DFT results

[r2SCANh] CuSiO3·H2O dioptase: calculated bandgap = 3.43 eV; vs lab value: band gap = 3.8 eV (rhombohedral dioptase, hexahydrate, powder, 300 K, UV-VIS reflectance)
[HSEsol] K3GdF6 in P21/c, #14: calculated bandgap = 8.27 eV
[diffusion Monte Carlo] cotunnite-type SrH2 in Pnma, #62, geometry: r2SCAN: cohesive energy (Ec) = 2.80 eV per atom; vs lab value: cohesive energy = 2.69 eV per atom
[vdW-DF2] Tl3PS4 in Pnma: a-axis length = 9.235 angstrom, b lattice parameter = 11.367 angstrom, unit-cell edge length c = 9.434 angstrom; vs lab value: a = 8.733, b = 10.849, c = 8.959 Å (diffraction, on the paper's own axes)
[optB86b-vdW] CaF2 in Fm-3m, #225: a-axis length = 5.450 angstrom; vs lab value: a = 5.45 Å
[PBE0] NaCl-type TbN (remark: 4f levels left out): calculated bandgap = 1.42 eV
[r2SCANh] Bi2Ge3O9 in P63/m, #176: E_f = -1.65 eV per atom
[PBEsol] chalcopyrite CdGeP2 in I-42d: ion-clamped dielectric constant = 12.9; vs lab value: electronic permittivity = 9.85 (chalcopyrite)
[r2SCAN+D4] BaZnOS in Cmcm: atomic volume = 19.3 Å³ per atom; vs lab value: volume = 19.47 Å³/atom (240 K, diffraction)
[RPBE] Cu2ZnSnS4 in I-4: a-axis length = 5.540 angstrom, unit-cell edge length c = 11.066 angstrom; vs lab value: a = 5.455, c = 10.85 Å
[r2SCAN0] orthorhombic SrHfO3 in Pnma, #62, geometry: r2SCAN: calculated min. direct gap = 7.01 eV; vs lab value: SrHfO3 (Pnma): band gap = 6.1 eV (film, spectroscopic ellipsometry)
[PBE] AgIO3 in Pca21, #29: a-axis length = 15.142 angstrom, b lattice parameter = 7.673 angstrom, unit-cell edge length c = 5.793 angstrom; vs lab value: a = 15.17, b = 7.265, c = 5.786 Å (diffraction, on the paper's own axes)
[HSE06] vacancy-ordered double perovskite Rb2TeBr6 in Fm-3m: E_f = -1.13 eV per atom
[r2SCAN] Cr3Si-type V3Ge: a-axis length = 4.735 angstrom; vs lab value: a = 4.78 Å (diffraction)
[revPBE] LiSrAlF6 (LiSAF): bulk elastic modulus = 52 GPa
[OFR2] B2 TiNi in Pm-3m: bulk elastic modulus = 178 GPa; vs lab value: bulk modulus = 140 GPa (B2)
[AFQMC, under hydrostatic pressure] B1 NaF, geometry: r2SCAN (remark: in a supercell of 8 atoms, carried to the infinite crystal by the RPA): bulk elastic modulus = 57 GPa; vs lab value: bulk modulus = 46.5 GPa (ultrasonic)
[BEEF-vdW] rock-salt AgBr: bulk elastic modulus = 33 GPa; vs lab value: bulk modulus = 40.5 GPa (300 K)
[revPBE+D3] M'-YTaO4: atomic volume = 12.3 Å³ per atom; vs lab value: volume = 12.25 Å³/atom (diffraction)
[r2SCAN] phase II CsNO3: a-axis length = 10.886 angstrom, unit-cell edge length c = 7.702 angstrom; vs lab value: a = 10.95, c = 7.8 Å (diffraction)
[PBEsol] marcasite-type OsAs2: atomic volume = 16.8 Å³ per atom; vs lab value: volume = 16.66 Å³/atom (298 K, diffraction)
[revPBE] lawrencite (FeCl2) in R-3m, #166 (remark: it relaxed far from the starting structure): a-axis length = 3.596 angstrom, unit-cell edge length c = 24.042 angstrom; vs lab value: a = 3.593, c = 17.58 Å (lawrencite, 298 K, X-ray diffraction)
[RPBE] zabuyelite (Li2CO3): atomic volume = 10.8 Å³ per atom; vs lab value: volume = 9.74 Å³/atom (diffraction)
[vdW-DF-cx] Co2MnSn in Fm-3m, #225: Co spin moment = 0.99 μB, Mn spin moment = 3.11 μB; vs lab value: ordered moment = 0.75 μB (L2_1, for Co), ordered moment = 3.6 μB (L2_1, for Mn)
[AM05] CeNi2Al3 in P6/mmm, #191: Ce spin moment = 0.00 μB
[AM05] Tm2ZnS4 in Pnma, #62 (remark: 4f levels left out): calculated min. direct gap = 2.26 eV; vs lab value: band gap = 3.6 eV (olivine type)
[B3LYP] CsCl-type CoAl (remark: in its own antiferromagnetic order): magnetic moment per atom = 0.00 μ_B/atom
[r2SCAN] YNiAl in P-62m, #189: E_f = -0.59 eV per atom
[RPBE] LaB6 in Pm-3m: a-axis length = 4.181 angstrom; vs lab value: a = 4.16 Å (CaB6 type (D21))
[revPBE] spinel NiCr2O4 in Fd-3m, #227: E_f = -1.48 eV per atom; vs lab value: formation enthalpy = -1375.7 kJ/mol (cubic, 298 K)
[AM05] orthorhombic Cr7C3: magnetic moment per atom = 0.00 μ_B/atom
[vdW-DF3-opt2] RuO2 in Pa-3: Ru spin moment = 0.00 μB